Calculated properties

| Formula | Symmetry | System | Theory | Cell volume per atom [Å3/atom] | observed |
|---|---|---|---|---|---|
| GaAl3Mo4Zr4 | Amm2 | - | r²SCAN | 18.1 | - |
| CdAg2GeSe2Te2 | C2 | - | BLYP | 32.4 | - |
| 4H-zinc sulfide | P6_3mc | uniaxial [11-20] strain of -1% | r²SCAN | 19.5 | unstrained ZnS (4-layer polytype, P63mc): volume = 19.81 Å³/atom (diffraction) |
| Zn3Ge | Pm-3m | - | WC | 15.4 | - |
| CaRhGeSi2 | I4mm | - | SCAN+rVV10 | 17.5 | - |
| L12 PdCu3 | Pm-3m | at 4.5 GPa | r²SCAN | 12.1 | PdCu3 (Pm-3m) at ambient pressure: volume = 12.56 Å³/atom (diffraction) |
| AlPdTi | P6_3/mmc | - | GGA-PBEsol | 14.9 | - |
| InCdPSe | R3m | uniaxial [0001] strain of -3% | PET-OMAD-S (machine-learned potential) | 26.3 | - |